Simulation summary

Crystal  Space group  Case  experiment  Theory  Remark  Result
CaZnGa3  I-4m2  -  -  r²SCAN+rVV10  -  magnetic moment 0.0 μB/atom
FeCo₂  I4/mmm  -  -  OFR2  -  density 8.78 g/cm³; states at Fermi level 0.67 per eV per atom
(011̄2)-oriented Ti₃Ni₄Ga₂ surface  P3̄m1  spin-paired calculation  -  r²SCAN  -  surface energy 2.1 J/m2
Hf₂AgN  P6₃/mmc  V_N[0], nitrogen-rich environment  -  r²SCAN  -  formation energy 4.4 eV
ZrReSi  Pnma  -  -  r²SCAN  -  volume 16 Å³/atom
KNd2NbO6  C2/m  -  -  r²SCAN+rVV10  4f moments left out  magnetic moment 0.0 μB/atom
Sc₅Se₆  C2/m  compare: mixture  -  LDA  -  volume in LDA 20.25 Å³ per atom; formation energy in LDA -1.819 eV per atom
Y3InO6  R-3  -  -  r²SCANh  -  magnetic moment 0.0 μB/atom
NiPdTe  P4/nmm  -  -  RPBE  +2.06 eV on another face  adsorption energy of N by RPBE 2.27 eV
double perovskite Ca₃WO₆  -  -  -  the study of doping limits (r²SCAN, against HSE06's band edges)  -  p-type doping limit above the valence-band top 1.59 eV; n-type doping limit below the conduction-band bottom 0.27 eV
enargite-type Cu₃SbS₄  -  -  -  r²SCAN+rVV10  -  shear modulus 31 GPa; Young's modulus 82 GPa
(0 1 0)-oriented ZrTa₂C₂ surface  Immm  -  -  r²SCAN+rVV10  -  work function 3.9 eV
Ba₂AuBi  Fm3̄m  -  -  r²SCAN  -  density 7.76 g/cm³; energy above competing phases 25 meV/atom; cohesive energy 3.47 eV/atom
BaY2Se3  P-3m1  neutral Se vacancy, Se-rich  -  r²SCAN+rVV10  -  formation energy 4.6 eV
Ti₅Co₂Zn₄  I4/mmm  -  -  r²SCAN  -  volume 15 Å³/atom
ZnIn₂SnO₆  Ibca  -  -  HSE  -  calculated least direct gap 2.70 eV; density 6.86 g/cm³; energy above competing phases 30 meV/atom
calcite-type VBO₃  -  -  volume = 8.64 Å³/atom (diffraction)  r²SCAN+U+rVV10  -  volume 9 Å³/atom
CuPN2  I-42d  (111) surface  -  r²SCAN  may be polar  surface energy 1.7 J/m2
(1 2 3)-oriented Au₂GaBO₄ surface  I4̄  -  -  r²SCAN  perhaps lowered by a distortion  surface energy 0.2 J/m2
Ga₄S₃  Pnnm  -  -  r²SCAN+rVV10  -  volume 20 Å³/atom
Ca₁₆Ge₁₅O₄₆(CO₂)  P1̄  (0 0 1) surface  -  r²SCAN  perhaps lowered by a distortion  surface energy 1.0 J/m2
(1 1 1̄)-oriented Tl₆Te₃S surface  P2₁/c  -  -  r²SCAN  -  surface energy 0.1 J/m2
Mn₃Pt₁₂In  Im3̄m  -  -  r²SCAN, with faces that a learned potential relaxed and DFT didn't  -  formation energy of a 5 nm particle, from slabs that a learned potential relaxed and DFT didn't -0.217 eV per atom
Cu₂CdSnTe₃Se  Cm  -  -  r²SCAN  -  magnetic moment 0.0 μB/atom
NiAsO₄  I4₁md  -  -  r²SCANh  -  calculated least direct gap 1.26 eV; calculated band gap with spin-orbit coupling 1.09 eV; density 5.94 g/cm³; energy above competing phases 107 meV/atom
Hf4O  Cmce  (110) surface  -  r²SCAN  -  work function 3.8 eV
Zn₃Se₂S  Cc  Co_Zn  -  the study of a defect in HSE06 (in r²SCAN's lattice)  -  defect's acceptor level by HSE06, above the valence-band top 2.53 eV; defect's deepest level by HSE06, from the nearer band edge 0.14 eV
(0001)-oriented Ba₅Zn₅In surface  P6̄m2  -  -  r²SCAN  -  adsorption energy of H by r2SCAN -0.32 eV; adsorption energy of NH2 by r2SCAN -0.93 eV; adsorption energy of H less that of NH2 by r2SCAN 0.60 eV
Mg31CrO32  P4/mmm  -  -  r²SCAN0  -  volume 9 Å³/atom
(1 0 0)-oriented CuInSiS₄ surface  I4̄  -  -  the study of adsorption in HSE06 (starting from r²SCAN's structures)  at this coverage  adsorption energy of H by HSE06 0.69 eV
(2 1 0)-oriented C15 LaMg₂ surface  Fd3̄m  -  -  r²SCAN  -  surface energy 0.9 J/m2
(101̄7)-oriented Mg₂RhCu₃ surface  R3̄m  -  -  r²SCAN  -  surface energy 1.5 J/m2